Simulation summary

* CdZn3S4 in P-43m: r2SCAN theoretical direct band gap 2.29 eV; vs experiment: Cd0.25Zn0.75S (alloy, P63mc): band gap = 3.2 eV (film, optical absorption)